Calculated properties

crystal  symmetry  method  remark  result  measured
Ni8SiAs2  C2/m  DFT-r2SCAN  metallic, and in good metals electrons carry most of the heat  bulk over shear modulus 3.76; longitudinal sound speed 5.50 km/s; transverse sound speed 2.43 km/s; mean sound speed 2.75 km/s; Debye temperature 363 K; minimum lattice thermal conductivity 1.1 W/(m K)  -
In$_{7}$SiSr$_{2}$  P$\bar{4}$m2  DFT-r2SCAN  -  states at the Fermi level per eV per atom of its element (Sr 4d) 0.13; states at the Fermi level per eV per atom of its element (In 5s) 0.038; states at the Fermi level per eV per atom of its element (In 5p) 0.17; states at the Fermi level per eV per atom of its element (Si 3p) 0.26  -
AgPtSr$_{3}$  P2$_{1}$/c  DFT-r2SCAN  -  mean Bader charge (Sr) 1.18 e; mean Bader charge (Pt) -1.95 e; mean Bader charge (Ag) -1.59 e  -
MnNi$_{3}$Se$_{8}$  R$\bar{3}$m  r²SCAN+rVV10  -  electrons per atom (filled shells, Ni 3d) 8.6; band centre from the Fermi level (filled shells, Ni 3d) -2.94 eV; electrons per atom (filled shells, Mn 3d) 5.3; band centre from the Fermi level (filled shells, Mn 3d) -3.53 eV; electrons per atom (filled shells, Se 4p) 4.4; band centre from the Fermi level (filled shells, Se 4p) -3.49 eV  -
Li$_{3}$Mn$_{2}$PaSe$_{6}$  C2/m  DFT-r2SCAN  -  largest spin moment within a sphere 4.40 μB  -
CaIrLa$_{2}$O$_{6}$  P2$_{1}$/c  r²SCAN shifted to the HSE06 gap  -  refractive index at long wavelengths 2.31; electronic permittivity 5.35; refractive index at 589 nm 1.61; birefringence at long wavelengths 0.122; birefringence at 589 nm 0.427; onset of direct absorption at 1 per μm 1.56 eV  -
CaZrO3  Cmcm  DFT-r2SCAN  -  volume 13.1 Å³ per atom  CaZrO3 (Pm-3m): volume 12.99 Å³/atom (diffraction)
KCaI3  Cmcm  r²SCAN+rVV10  -  electron density of states mass 0.80 m_e; effective density of conduction states at 300 K 1.8e+19 per cm³; distance to the next conduction band 0.11 eV; hole mass 1.7 m_e; hole density of states mass 1.7 m_e; effective density of valence states at 300 K 5.4e+19 per cm³  -
Ba2MnHfTe5  Cmc21  DFT-HSE06  -  calculated band gap 0.80 eV  -
IrNi$_{2}$  I4/mmm  DFT-r2SCAN  -  permittivity at 633 nm (ε1) -17; permittivity at 633 nm (ε2) 27  -
NbV$_{6}$W$_{5}$  Immm  DFT-r2SCAN  -  plasma frequency 6.74 eV; rms Fermi velocity 5.01 ×10⁵ m/s; resistivity times mean free path 6.08 ×10⁻¹⁶ Ω m²; lowest plasma frequency 6.36 eV; highest plasma frequency 7.43 eV; resistivity times mean free path along best axis 5.11 ×10⁻¹⁶ Ω m²  -
Pd5PtAg4  P4/mmm  DFT-r2SCAN  -  log moment slope with log volume 1.51; hydrostatic bulk modulus 152 GPa  -